{"compound": "cubic GaZnHf2", "space_group": "Fm-3m, no. 225", "method": "vdW-DF3-opt2", "formation energy per atom [eV per atom]": -0.27}
{"compound": "copper(II) aluminate spinel", "method": "MACE-MPA-0 (machine-learned potential)", "formation energy per atom [eV per atom]": -2.41, "expt.": "formation enthalpy = -1824 kJ/mol (powder, DSC of the reaction with CO)"}
{"compound": "tetragonal Ga2MgTe4", "space_group": "I-4, no. 82", "method": "DFT (PBEsol)", "formation energy per atom [eV per atom]": -0.44}
{"compound": "rhombohedral barium bismuth oxide (BaBiO3)", "space_group": "R3, no. 146", "method": "MS0", "formation energy per atom [eV per atom]": -1.88}
{"compound": "hexagonal CuHfGe", "space_group": "P-6m2, no. 187", "method": "SevenNet-l3i5 (machine-learned potential)", "formation energy per atom [eV per atom]": -0.46}
{"compound": "monoclinic Zn2NaK3Se4", "space_group": "Cm, no. 8", "method": "hybrid DFT (HSE06)", "remark": "doubtful: it includes the strain energy of another functional's geometry", "formation energy per atom [eV per atom]": -1.13}
{"compound": "rhombohedral Sn4TeSeS6", "space_group": "R3m, no. 160", "method": "PBEsol+D3(BJ)", "formation energy per atom [eV per atom]": -0.49}
{"compound": "cubic LaBa2SbO6", "space_group": "Fm-3m, no. 225", "method": "SCAN", "remark": "doubtful: it includes the strain energy of another functional's geometry", "formation energy per atom [eV per atom]": -2.94}